DFT results

Formula & Symmetry & Method & Result & experiment \\
\hline
ScMgPt4Ga2 & P4/mmm & DFT-r2SCAN & energy of formation -0.9 eV per atom & - \\
SrRh2As2 & I4/mmm, tetragonal & DFT-r2SCAN & reflectance (450 nm) 39 %; reflectance (550 nm) 42 %; reflectance (633 nm) 46 %; reflectance (650 nm) 46 % & - \\
Li2NiGe3O8 & P4_332, cubic & r2SCAN+U & magnetisation 0.17 T & - \\
Na2Nb4O11 & Cc, monoclinic & DFT-r2SCAN & bulk over shear modulus 2.43; longitudinal sound speed 6.54 km/s; transverse sound speed 3.37 km/s; mean sound speed 3.78 km/s; Debye temperature 489 K; minimum lattice thermal conductivity 1.4 W/(m K) & - \\
C13H14F3NO3 & P2_1, monoclinic & r2SCAN+rVV10 & energy above hull 222 meV/atom; cohesive energy 4.84 eV/atom; density 1.52 g/cm³ & - \\
Ni2GeSe3 & Imm2, orthorhombic & DFT-r2SCAN & states at the Fermi level 0.59 per eV per atom & - \\
Sc3Ru2Ga & P4/mmm & DFT-r2SCAN & resistivity times mean free path along worst axis 19.3 ×10⁻¹⁶ Ω m² & - \\
Ta3Ni2Pt3 & Immm, orthorhombic & DFT-r2SCAN & mean Bader basin volume (Ta) 13.1 Å³; mean Bader basin volume (Ni) 11.7 Å³; mean Bader basin volume (Pt) 18.5 Å³ & - \\
Ba2YPuO6 & C2/m, monoclinic & DFT-r2SCAN & net moment 0.0 μB per atom & - \\
TiReSi & P-62m & DFT-r2SCAN & states at Fermi level with spin-orbit coupling 0.22 per eV per atom & - \\
ScHf7 & Immm, orthorhombic & DFT-r2SCAN & computed band gap with spin-orbit coupling 0.00 eV & - \\
NiSc2SnO6 & R3, rhombohedral & r2SCAN+U & largest spin moment within a sphere 1.71 μB & - \\
Cs4AmO5 & I4 & DFT-r2SCAN & electron density of states mass 22 m_e; effective density of conduction states at 300 K 2.6e+21 per cm³; distance to the next conduction band of its spin 0.01 eV; hole mass 13 m_e; hole density of states mass 15 m_e; effective density of valence states at 300 K 1.4e+21 per cm³ & - \\
Sc6PtAl3 & P2_1/m, monoclinic & DFT-r2SCAN & volume 20 Å³ per atom & - \\
TbCd & Pm-3m & DFT-r2SCAN & volume 26 Å³ per atom & volume 26.03 Å³/atom (diffraction) \\
Ba4TeS3 & Cmmm, orthorhombic & r2SCAN+rVV10 & hole mass (along c) 0.38 m_e; hole mass (along a) 0.86 m_e; hole mass (along b) 4.0 m_e & - \\